DFT results

According to GGA-PBEsol, Fr2Ag3I2Br3 (space group C2/m) has a cell volume per atom of 35.1 Å^3/atom.
According to HSE06, Mn2Al (space group Fmmm) has a theoretical electronic band gap of 0.00 eV.
At the r²SCAN level, In3Ga4SbAs6 (space group Cm) shows a lowest zone-centre optic mode frequency (negative when imaginary) of 38.47 cm⁻¹.
According to rMS-RPBEl, ordered Cs0.5Na0.5S (space group Imm2) (remark: doubtful) has a hole effective mass (harmonic mean over directions) of 2.737 m_0.
At the HISS level, HfZr3N (space group Pm-3m) shows a theoretical electronic band gap of 0.00 eV.
At the r²SCAN level, Hg2Zn4S3Se3 (space group P3m1) (+1% strain applied along the [0001] axis) (remark: without LO-TO splitting) shows an ω_max(Γ) of 328 cm⁻¹.
According to revPBE0, Cs2YSbTe4 (space group P2/m) has a theoretical min. direct gap of 2.492 eV.
At the SG4 level, NbPt2 (space group Fd-3m) (on the lattice of NbCo2) shows a theoretical electronic band gap of 0.00 eV.
At the GGA-PBEsol level, BaBiBO4 (space group C2/m) shows a cell volume per atom of 15.1 Å^3/atom.
At the vdW-DF3-opt1 level, TaRhP (space group P-62m) (remark: doubtful: it includes the strain energy of another functional's geometry) shows an E_form of -0.80 eV per atom.
According to r²SCAN, ScGaAl2N4 (space group Cmmm) (remark: without LO-TO splitting) has an ω_max(Γ) of 761 cm⁻¹.
According to GGA-PBEsol, FeRu3Al4 (space group P4/mmm) has a cell volume per atom of 12.8 Å^3/atom.
According to HSE12, HfTaZn2 (space group P4/mmm) has a theoretical electronic band gap of 0.00 eV.
According to r²SCAN, TaPt2Ni (space group I4/mmm) has a resistivity–mean free path product in the basal plane of 14.69 10⁻¹⁶ Ω m² and a product of resistivity and electron mean free path along the c direction of 11.05 10⁻¹⁶ Ω m².
According to DD-r2SCANH, Sn2Ge3S2Te3 (space group Cm) (+1% strain applied along the [100] axis) (remark: doubtful: the k-points may have missed a band edge, or a crossing of bands) has a theoretical electronic band gap of 0.76 eV.
According to HSE06, NaLi3Cl3Br (space group Pm-3m) (remark: doubtful: it includes the strain energy of another functional's geometry) has a mixing enthalpy with respect to Pm-3m Li4Cl3Br and Pm-3m Na4Cl3Br of 18.92 meV/atom.
At the HSE06 level, CaAu5Zn (space group I-4m2) shows a cell volume per atom of 19.2 Å^3/atom.
At the r²SCAN level, HfTaB4 (space group Immm) shows a cell volume per atom of 9.5 Å^3/atom.
According to GGA-PBEsol, KCoSe2 (space group R3m) has a cell volume per atom of 20.6 Å^3/atom.
According to PET-MAD-S 1.6 (machine-learned potential), ordered Sn0.5Si0.125Ge0.375 (space group Pmm2) has a cell volume per atom of 28.4 Å^3/atom.
At the vdW-DF2 level, Zr2HfGeO8 (space group I-4) shows a theoretical electronic band gap of 3.91 eV.
At the PET-MAD-S 1.6 (machine-learned potential) level, Cs2CdZnF6 (space group Fm-3m) shows a VRH Poisson's ratio of 0.306, a longitudinal sound speed in the polycrystalline material of 4.401 km s⁻¹, a transverse acoustic velocity v_T in polycrystalline form of 2.327 km s⁻¹ and a Debye temperature derived from elastic moduli of 305.4 K.
At the r²SCAN level, phosphorus trifluoride (space group Ama2) shows a theoretical electronic band gap of 6.19 eV.
At the MVS level, RbSnSb (space group R3m) shows a hole effective mass (harmonic mean over directions) of 0.359 m_0.
According to GGA-PBEsol, GeNb2SiSb2 (space group P-4m2) has a resistivity ρ at 300 K of 22.6 uOhm cm.
According to PBE0, RuBiSe (space group P21/c) has a theoretical electronic band gap of 1.51 eV.
At the optB88-vdW level, Li2LaAlO4 (space group I-42m) (biaxial ε_∥ = +0.8%, (110) plane) shows a strain-induced change in total energy of 0.783 meV/atom and a mean biaxial stress (tension positive) of 1.333 GPa.
According to TASK, Pt3S5O (space group R3) has a hole effective mass (harmonic mean over directions) of 0.831 m_0.
According to r2SCAN+rVV10, D019 WCo3 has a magnetic moment per atom of 0.41 μ_B/atom.
At the PET-OMat-S+D3(BJ) (machine-learned potential) level, 3R-WS2 (space group R3m) (+3% biaxial strain in the (0001) plane) shows an average κ_L at room temperature of 97.15 W/mK, a lattice thermal conductivity κ_⊥ (normal to c) at room temperature of 144.3 W/mK, a c-axis component of the lattice thermal conductivity tensor at room temperature of 2.828 W/mK and an average lattice thermal conductivity of the isotopically pure crystal at room temperature of 130.3 W/mK. In experiments on unstrained WS2 (P63/mmc), the thermal conductivity is 53 W/(m K) (bilayer), the thermal conductivity is 124 W/(m K) (in the basal plane, 295 K) and the thermal conductivity is 2.9 W/(m K) (along c, 295 K, frequency-domain thermoreflectance).
According to HSE06+D3(BJ), AlGaS2 (space group Cm) has a lowest zone-centre optic mode frequency (negative when imaginary) of 71.35 cm⁻¹.
At the MGGAC level, TaV2W3C3 (space group P3m1) shows an electronic density of states near the Fermi level (within about 0.2 eV) of 0.387 states/eV per atom.